{"formula": "LaTeCl", "sg": "P63mc", "xc": "PET-OMAD-S+D3(BJ) (machine-learned potential)", "heat of formation [eV atom⁻¹]": -1.70}
{"formula": "cadmium germanium nitride (CdGeN2)", "sg": "R3m", "xc": "rev-vdW-DF2", "remark": "without LO-TO splitting", "highest optical phonon frequency at Γ [cm⁻¹]": 810}
{"formula": "lithium indium telluride (LiInTe2)", "sg": "P3m1", "xc": "TASK", "electron band mass [m₀]": 0.42}
{"formula": "TlNaCdO2", "sg": "C2/m", "xc": "LDA", "V/N [Å^3/atom]": 16.9}
{"formula": "Pb2BiI", "sg": "R-3m", "xc": "PET-OMAD-S (machine-learned potential)", "remark": "without LO-TO splitting", "highest optical phonon frequency at Γ [cm⁻¹]": 83}
{"formula": "nickel germanide (NiGe)", "sg": "P4/nmm", "xc": "OFR2", "V/N [Å^3/atom]": 12.9, "expt.": "NiGe (Pnma): volume = 13.40 Å³/atom (diffraction)"}
{"formula": "Mg2Hg2Se3Te", "sg": "P3m1", "xc": "PBEsol", "remark": "without LO-TO splitting", "highest optical phonon frequency at Γ [cm⁻¹]": 302}
{"formula": "In2GaN3", "sg": "P-3m1", "case": "+1.5% strain along [0001], no Poisson relaxation", "xc": "PET-OMat-S+D3(BJ) (machine-learned potential)", "ΔE vs. the undeformed cell [meV per atom]": 3.043, "uniaxial stress (tension positive) [GPa]": 5.468}
{"formula": "AgZnVSO3", "sg": "P1", "xc": "HSE06", "heat of formation [eV atom⁻¹]": -1.49}
{"formula": "Ti2InGa", "sg": "P4/mmm", "xc": "r2SCAN-L", "V/N [Å^3/atom]": 17.3}
{"formula": "BaNb2O6", "sg": "Pbam", "xc": "PBEsol", "remark": "without LO-TO splitting", "highest optical phonon frequency at Γ [cm⁻¹]": 820}
{"formula": "TiV2Cr", "sg": "P4/mmm", "xc": "MACE-MPA-0 (machine-learned potential)", "V/N [Å^3/atom]": 13.7}
{"formula": "Y2HfP3", "sg": "I4/mmm", "xc": "r2SCAN", "ρph(300 K) in the ab plane [μΩ·cm]": 26.55, "300 K lattice-scattering resistivity along c [μΩ·cm]": 17.62, "EPC constant λ": 0.381, "electronic MFP λe (T = 300 K) [nm]": 10.02}
{"formula": "ZrRh2Pd", "sg": "P4/mmm", "xc": "HSE06", "Debye temperature ΘD from the average sound velocity [K]": 422.3}
{"formula": "Ca3AlO", "sg": "Pm-3m", "case": "[110] axis strained uniaxially by +1%", "xc": "MACE-MPA-0 (machine-learned potential)", "remark": "without LO-TO splitting", "highest optical phonon frequency at Γ [cm⁻¹]": 267}
{"formula": "BaAu2Al3", "sg": "P6/mmm", "xc": "r2SCAN", "heat of formation [eV atom⁻¹]": -0.54}
{"formula": "ScInGaAl3P6", "sg": "P3", "xc": "r2SCAN+D3(BJ)-ATM", "low-frequency dielectric constant": 10.9}
{"formula": "InAl5N4As2", "sg": "R3", "case": "+0.8% biaxial strain in the (0001) plane", "xc": "LDA", "ΔE vs. the undeformed cell [meV per atom]": 1.581, "average in-plane normal stress (+ tensile, − compressive) [GPa]": 2.033}
{"formula": "wurtzite BAs", "sg": "P63mc", "xc": "PET-OMAD-S (machine-learned potential)", "mean phonon thermal conductivity κph at a temperature of 300 K [W/(m·K)]": 667.7, "in-plane (⊥ c) lattice thermal conductivity at room temperature [W/(m·K)]": 685.6, "c-axis lattice thermal conductivity at room temperature [W/(m·K)]": 631.9, "average lattice thermal conductivity of the isotopically pure crystal at room temperature [W/(m·K)]": 732.2, "expt.": "BAs (F-43m): thermal conductivity = 1160 W/(m K) (295 K, time-domain thermoreflectance); BAs (zincblende, F-43m): thermal conductivity = 1000 W/(m K) (single crystal, grown by chemical vapor transport), thermal conductivity = 1300 W/(m K) (single crystal, 298 K)"}
{"formula": "HfVS2Te2", "sg": "P-6m2", "case": "cell parameters taken from HfMoS2Te2", "xc": "r2SCAN+rVV10", "calculated bandgap energy [eV]": 0.00}
{"formula": "Mg5ZnO6", "sg": "R32", "case": "-0.5% (0001) biaxial strain", "xc": "r2SCAN", "lattice strain Δd/d0 of the (0001) planes [%]": 0.361}
{"formula": "Ba3Sc2Cu2O5Se2", "sg": "I4/mmm", "case": "cell parameters taken from Ba3Sc2Cu2O5S2", "xc": "SevenNet-0 (machine-learned potential)", "remark": "without LO-TO splitting", "highest optical phonon frequency at Γ [cm⁻¹]": 680}
{"formula": "Cu2CdPbS4", "sg": "I-42m", "xc": "r2SCAN", "V/N [Å^3/atom]": 22.1}
{"formula": "La2Ag3AuSi4", "sg": "C222", "case": "at a pressure of 3 GPa", "xc": "r2SCAN", "calculated bandgap energy [eV]": 0.00}
{"formula": "ZnAl2SiP4", "sg": "I-42m", "case": "cell parameters taken from ZnGa2SiP4", "xc": "HSE06", "calculated bandgap energy [eV]": 2.16}
{"formula": "LaRuSn", "sg": "P4/nmm", "xc": "PBEsol", "(ρλ)_ab [10⁻¹⁶ Ω m²]": 16.50, "ρλ along the c-axis [10⁻¹⁶ Ω m²]": 16.11, "isotropic Poisson ratio (VRH)": 0.336}
{"formula": "GaBP2", "sg": "P-4m2", "xc": "r2SCAN", "V/N [Å^3/atom]": 15.6}
{"formula": "KCaBN2", "sg": "I-4m2", "xc": "PBEsol", "crystal density [g/cm³]": 1.942, "mean NN distance [Å]": 1.825, "unit cell dimension a [Å]": 4.752, "c-axis length [Å]": 8.933, "K-site bond length averaged over the 4 nearest neighbours [Å]": 2.534}
{"formula": "Ti2Li", "sg": "I4/mmm", "xc": "LDA", "DOS near EF (about ±0.2 eV) [states/eV per atom]": 0.791, "average electron speed at the Fermi level [10⁵ m/s]": 2.953}
{"formula": "B2NP", "sg": "Pmn21", "case": "+1.8% shear strain between [100] and [010]", "xc": "GW (G₀W₀@HSE06)", "calculated bandgap energy [eV]": 1.30}
{"formula": "ZrSn2S2Se4", "sg": "P3m1", "case": "[0001] axis strained uniaxially by +1.2%", "xc": "MACE-MPA-0+D3(BJ) (machine-learned potential)", "V/N [Å^3/atom]": 24.6}
{"formula": "Nb3Ru", "sg": "Fm-3m", "case": "at a pressure of 10 GPa", "xc": "HSE06", "lowest zone-center optical phonon frequency (negative if imaginary) [cm⁻¹]": 216.1}